Simulation summary

Q: What does r²SCAN give for Ta7Co6 [R-3m] (at 3 GPa)?
A: The volume is 13.9 Å³/atom.

Task: estimate the r²SCAN result for Ag4In4Se5S3 [P1] (biaxial ε∥ = -2%, (001) plane).
Answer: volume 26.3 Å³/atom

Task: estimate the PET-MAD-S 1.6 (machine-learned potential) result for B2 rhodium aluminide [Pm-3m] (biaxial ε∥ = +2%, (110) plane).
Answer: volume 13.6 Å³/atom

Q: What does SevenNet-l3i5 (machine-learned potential) give for Y2AgGe6 [Amm2]?
A: The volume is 21.0 Å³/atom.

Task: estimate the r²SCAN result for CdGePAs [P1].
Answer: volume 23.8 Å³/atom

Q: What does PBEsol give for Hf3SiO [Cmcm] (at 4.5 gigapascals)?
A: The volume is 15.1 Å³/atom.

Q: What does MS1 give for Cd3PbTe4 [Pm-3m]?
A: The volume is 29.2 Å³/atom.

Task: estimate the r²SCAN result for Lu2InGa2N5 [I4mm].
Answer: volume 11.9 Å³/atom

Task: estimate the SevenNet-l3i5 (machine-learned potential) result for Na6PNbS8 [P-4m2].
Answer: volume 40.7 Å³/atom

Q: What does EAM (force field) give for Co7Ag [Fmm2] (biaxial ε∥ = +3%, (001) plane)?
A: The volume is 12.3 Å³/atom.

Task: estimate the r²SCAN result for WCd6 [Fm-3m].
Answer: volume 21.3 Å³/atom

Q: What does PBEsol give for CaSnSb2O8 [Cmmm]?
A: The volume is 12.6 Å³/atom.

Q: What does r²SCAN give for Ag2Sb2MnSe6 [C2/c]?
A: The volume is 24.0 Å³/atom.

Task: estimate the CHGNet 0.3.0 (machine-learned potential) result for tetragonal BaTiO3 [P4mm] (+1.2% uniaxial strain along [110]).
Answer: volume 13.5 Å³/atom
Experimentally, unstrained BaTiO3 (P4mm) has a volume of 12.86 Å³/atom (diffraction).

Task: estimate the PET-OMat-S (machine-learned potential) result for NiAgAl4 [P3m1].
Answer: volume 15.3 Å³/atom

Q: What does PBEsol+D3(BJ) give for Pb3Be3S2Se4 [Cm] (-0.75% uniaxial strain along [010])?
A: The volume is 22.9 Å³/atom.

Task: estimate the r²SCAN result for PbHg2Se2Te [P3m1].
Answer: volume 27.0 Å³/atom

Task: estimate the SevenNet-0 (machine-learned potential) result for UCo2Ni2In [Pm].
Answer: volume 14.1 Å³/atom

Q: What does PET-OMAD-S (machine-learned potential) give for LiInC [P63/mmc]?
A: The volume is 15.4 Å³/atom.

Task: estimate the PBEsol result for VCo4Ga3 [Cmmm] (ordering with Cmmm symmetry, 42% of pairs unlike).
Answer: volume 11.5 Å³/atom

Task: estimate the PET-MAD-S 1.6 (machine-learned potential) result for CaTl2Bi2 [Cmcm] (remark: doubtful: it relaxed to a cell whose proportions differ from the given one's by over 8%).
Answer: volume 31.4 Å³/atom

Q: What does r²SCAN give for hexagonal zinc telluride [P63mc]?
A: The volume is 28.6 Å³/atom.
In the lab, it shows a volume of 27.59 Å³/atom (diffraction).

Q: What does MACE-MPA-0 (machine-learned potential) give for YCu2Sn2 [P4/nmm] (-1% biaxial strain in the (001) plane)?
A: The volume is 20.5 Å³/atom.

Q: What does PBEsol give for Hg8Cd2SeS5Te4 [Cm]?
A: The volume is 25.9 Å³/atom.

Task: estimate the PBEsol result for LuNiIn2 [Cmcm] (biaxial ε∥ = -1.2%, (001) plane).
Answer: volume 19.3 Å³/atom

Q: What does PBEsol give for Sc6CrIr5 [Immm] (at 6 gigapascals)?
A: The volume is 15.8 Å³/atom.

Task: estimate the r²SCAN result for Zr3Ni2Cu [Cmmm].
Answer: volume 16.6 Å³/atom

Q: What does r²SCAN give for beta-aluminum titanate (biaxial ε∥ = -1.2%, (001) plane)?
A: The volume is 10.0 Å³/atom.

Task: estimate the HSE06 result for double perovskite Cs2NaYbCl6.
Answer: volume 31.1 Å³/atom

Q: What does PET-OMAD-S (machine-learned potential) give for Zn2CdHg2Se2Te3 [P1] (P1 order with 54% unlike pairs)?
A: The volume is 29.4 Å³/atom.

Q: What does GAM give for CaVNO2 [I4/mcm]?
A: The volume is 11.1 Å³/atom.

Task: estimate the SevenNet-0 (machine-learned potential) result for Pb3Ge2O7 [R-3c].
Answer: volume 18.5 Å³/atom